{"compound": "Sc2CuInO5", "space_group": "P3m1", "system": "at 6 GPa", "method": "MS1", "volume [A^3/atom]": 11.8}
{"compound": "orthorhombic Cr₄CoNiB₄", "space_group": "Pmmm", "system": "ε_biax = -2% in the (100) plane", "method": "r²SCAN", "volume [A^3/atom]": 8.5}
{"compound": "cubic SnSTe", "space_group": "F-43m", "method": "PET-OMAD-S (machine-learned potential)", "volume [A^3/atom]": 27.5}
{"compound": "tetragonal V₄CrS₄", "space_group": "I4/m", "method": "optPBE-vdW", "volume [A^3/atom]": 14.1}
{"compound": "orthorhombic HfTi₃O₈", "space_group": "Immm", "system": "uniaxial [100] strain of -0.8%", "method": "GGA-PBEsol", "volume [A^3/atom]": 10.8}
{"compound": "orthorhombic Nb₂WHfO₈", "space_group": "Cmmm", "method": "r²SCAN", "volume [A^3/atom]": 11.9}
{"compound": "pyrite LiO₂", "system": "under 2.5 GPa", "method": "r²SCAN", "volume [A^3/atom]": 8.7, "measured": "LiO2 (Fm-3m) at ambient pressure: volume 8.59 Å³/atom (diffraction)"}
{"compound": "rhombohedral CsOsF₆", "space_group": "R-3m", "system": "uniaxial [1-100] strain of -0.5%", "method": "HSE", "volume [A^3/atom]": 19.5}